Simulation summary

C6H2B2Cl2O4 (P-1) (at 1 GPa) was studied in r2SCAN+D3(BJ), where its cell parameter a equals 4.249 Å, its lattice parameter b equals 6.618 Å, its unit-cell parameter c equals 7.293 Å, its mass density equals 2.014 g/cc, its mean nearest-neighbour distance equals 1.346 Å and its smallest first-neighbour distance of boron equals 1.378 Å. Experimentally, C6H2B2Cl2O4 (P-1) has a = 4.411, b = 6.761, c = 7.515 Å (100 K, diffraction, on the paper's own axes).
Within TM, BaAu2AlSn (P4/nmm) (at 2 GPa) is found to have a mean atomic volume of 23.1 Å³/atom.
Within DFT (PBEsol), Pb3CdTe4 (R-3m) is found to have a C33 of 65.42 GPa, a C44 of 24.38 GPa, a νH of 0.322, a polycrystalline longitudinal sound velocity of 2.996 km/s, a polycrystalline shear wave velocity of 1.536 km/s and a Debye temperature from elastic wave velocities of 161.9 K.
Within DFT (PBEsol), ordered Mg2SnS1.5Se1.5 (Cm) is found to have a Debye temperature from elastic wave velocities of 334.4 K.
YCu2As2 (P-3m1) was studied in PBEsol+U+SOC, where its density of states within about 0.2 eV of the Fermi energy equals 0.430 states/eV per atom.
Within DFT (r2SCAN), Pb3O4 (Pbam) (at 6 GPa) is found to have an electron band mass of 0.54 m_e.
Co8NiAg (P3m1) was studied in OFR2, where its density of states within about 0.2 eV of the Fermi energy equals 0.731 states/eV per atom, its near-EF spin polarization equals -59.45 % and its maximum spin magnetic moment on a single atom equals 1.738 μB.
Within DFT (PBEsol), SrMnO3 (R-3c) (remark: not the ground state) is found to have a polycrystalline shear wave velocity of 3.509 km/s and a Debye temperature from elastic wave velocities of 529.4 K.
Within DFT (PBEsol), Mn2Co3Pt4Ni3 (P2/m) is found to have a mean atomic volume of 12.5 Å³/atom.
ordered Cd0.5Zn0.5S (P-4m2) (-0.8% biaxial strain in the (110) plane) was studied in PET-OMat-S (machine-learned potential), where its E_strained − E_unstrained equals 0.672 meV atom⁻¹ and its average in-plane normal stress (+ tensile, − compressive) equals -0.572 GPa.
Within DFT (PBEsol), Mo4CuPt2Ni (Amm2) is found to have a density of states within about 0.2 eV of the Fermi energy of 1.006 states/eV per atom.
In4GaN5 (I4/m) (+0.8% uniaxial strain along [100]) was studied in MACE-MPA-0 (machine-learned potential), where its E_strained − E_unstrained equals 0.489 meV atom⁻¹ and its uniaxial stress (+ tensile, − compressive) equals 1.571 GPa.